Relaxed structures from a DFT study of diamond (Fd-3m) with Al on 0.781% of the C sites (1.4×10²¹ cm⁻³); periodic array of neutral dopants, at the undoped r2SCAN lattice

They can include metastable forms, forms that only their symmetry keeps from distorting, and reference structures, such as a clean host or a free molecule. Many lattices were held, and may come from another functional.

A doped cell at another concentration (1 Al and 63 C atoms, net moment 0.1 μB), relaxed in r2SCAN on the undoped crystal's lattice:
64
Lattice="7.1195 0 0 0 7.1195 0 0 0 7.1195" pbc="T T T"
C 4.003 0.448 0.444
C 2.229 2.222 0.444
C 5.786 2.232 0.444
C 4.012 4.006 0.444
C 0.431 0.473 0.469
C 0.464 3.981 0.469
C 2.254 5.77 0.469
C 5.761 5.803 0.469
C 3.116 1.335 1.331
C 4.899 3.119 1.331
C 6.679 4.898 1.336
C 1.336 6.675 1.336
C 6.679 1.357 1.352
C 1.335 3.097 1.352
C 3.137 4.899 1.352
C 4.878 6.675 1.352
C 2.229 0.448 2.218
C 5.786 0.448 2.227
C 0.448 2.227 2.222
C 4.008 2.227 2.222
C 2.229 4.006 2.227
C 5.786 4.006 2.218
C 0.448 5.787 2.222
C 4.007 5.787 2.222
C 4.899 1.335 3.114
C 1.335 1.357 3.093
C 3.116 3.119 3.114
C 6.679 3.097 3.093
C 1.336 4.898 3.109
C 4.878 4.899 3.093
C 3.137 6.674 3.093
C 6.679 6.675 3.109
C 4.012 0.448 4.001
C 0.464 0.473 3.976
C 2.229 2.232 4.001
C 5.786 2.222 4.001
C 0.431 3.98 3.976
C 4.003 4.006 4.001
C 2.254 5.803 3.976
C 5.761 5.77 3.976
C 6.544 4.764 4.759
C 1.471 6.81 4.76
C 6.679 1.341 4.894
C 3.137 1.357 4.895
C 1.336 3.113 4.894
C 4.878 3.097 4.895
C 3.121 4.898 4.894
C 4.894 6.675 4.894
C 2.254 0.473 5.766
C 5.761 0.473 5.799
C 0.448 2.227 5.782
C 4.007 2.227 5.782
C 2.254 3.981 5.799
C 5.761 3.981 5.766
Al 0.447 5.787 5.782
C 4.007 5.787 5.782
C 1.336 1.341 6.671
C 4.878 1.357 6.67
C 3.137 3.097 6.67
C 6.679 3.113 6.671
C 4.894 4.898 6.671
C 3.121 6.675 6.671
C 1.471 4.764 6.805
C 6.544 6.81 6.805

A doped cell (1 Al and 127 C atoms, net moment 0.8 μB), relaxed in r2SCAN on the undoped crystal's lattice:
128
Lattice="0 7.1195 7.1195 7.1195 0 7.1195 7.1195 7.1195 0" pbc="T T T"
C 2.224 2.226 0.444
C 4.003 4.005 0.444
C 0.428 0.472 0.472
C 5.757 5.801 0.472
C 2.224 0.444 2.226
C 0.444 2.225 2.225
C 4.005 2.225 2.225
C 2.224 4.005 2.223
C 5.785 4.005 2.226
C 4.005 5.786 2.225
C 7.564 5.785 2.228
C 5.783 7.566 2.231
C 3.114 3.116 3.116
C 4.895 4.895 3.115
C 6.674 6.675 3.118
C 8.454 8.454 3.115
C 4.003 0.444 4.005
C 2.224 2.223 4.005
C 5.785 2.226 4.005
C 0.428 3.977 3.977
C 4.006 4.005 4.005
C 7.564 4.006 4.006
C 2.252 5.801 3.977
C 5.786 5.785 4.006
C 9.343 5.785 4.006
C 4.011 7.566 4.003
C 7.564 7.563 4.006
C 5.783 9.338 4.003
C 4.895 3.115 4.895
C 3.122 4.896 4.896
C 6.675 4.895 4.895
C 4.898 6.675 4.895
C 8.454 6.674 4.895
C 6.674 8.451 4.895
C 10.234 8.454 4.895
C 8.453 10.227 4.896
C 5.757 0.472 5.801
C 4.005 2.225 5.786
C 7.564 2.228 5.785
C 2.252 3.977 5.801
C 5.786 4.006 5.785
C 9.343 4.006 5.785
Al 0.445 5.785 5.785
C 4.008 5.785 5.785
C 7.564 5.785 5.785
C 11.121 5.785 5.785
C 2.252 7.592 5.768
C 5.786 7.563 5.785
C 9.343 7.563 5.785
C 4.005 9.344 5.783
C 7.564 9.341 5.785
C 5.757 11.097 5.768
C 6.674 3.118 6.675
C 4.898 4.895 6.675
C 8.454 4.895 6.674
C 3.122 6.673 6.673
C 6.675 6.674 6.674
C 10.231 6.675 6.675
C 4.895 8.454 6.674
C 8.454 8.451 6.675
C 11.994 8.475 6.672
C 6.676 10.227 6.673
C 10.255 10.214 6.672
C 8.588 11.88 6.809
C 5.783 2.231 7.566
C 4.011 4.003 7.566
C 7.564 4.006 7.563
C 2.252 5.768 7.592
C 5.786 5.785 7.563
C 9.343 5.785 7.563
C 4.006 7.564 7.564
C 7.564 7.563 7.563
C 11.118 7.566 7.566
C 5.785 9.343 7.564
C 9.346 9.338 7.566
C 7.581 11.097 7.592
C 8.454 3.115 8.454
C 6.674 4.895 8.451
C 10.234 4.895 8.454
C 4.895 6.674 8.454
C 8.454 6.675 8.451
C 11.994 6.672 8.475
C 3.114 8.454 8.454
C 6.675 8.454 8.454
C 10.233 8.453 8.453
C 13.796 8.475 8.475
C 4.895 10.235 8.454
C 8.452 10.214 8.475
C 12.015 10.235 8.453
C 6.676 12.016 8.461
C 10.255 12.016 8.475
C 8.453 13.792 8.461
C 5.783 4.003 9.338
C 4.005 5.783 9.344
C 7.564 5.785 9.341
C 5.785 7.564 9.343
C 9.346 7.566 9.338
C 7.566 9.344 9.344
C 11.124 9.344 9.344
C 9.346 11.122 9.35
C 8.453 4.896 10.227
C 6.676 6.673 10.227
C 10.255 6.672 10.214
C 4.895 8.454 10.235
C 8.452 8.475 10.214
C 12.015 8.453 10.235
C 6.675 10.235 10.235
C 10.233 10.235 10.235
C 13.796 10.214 10.214
C 8.454 12.014 10.237
C 11.994 12.016 10.214
C 10.234 13.794 10.235
C 5.757 5.768 11.097
C 7.581 7.592 11.097
C 9.346 9.35 11.122
C 11.118 11.122 11.122
C 8.588 6.809 11.88
C 13.66 11.88 11.88
C 6.676 8.461 12.016
C 10.255 8.475 12.016
C 8.454 10.237 12.014
C 11.994 10.214 12.016
C 10.231 12.014 12.014
C 12.007 13.792 12.016
C 8.453 8.461 13.792
C 10.234 10.235 13.794
C 12.007 12.016 13.792
C 13.66 13.928 13.928
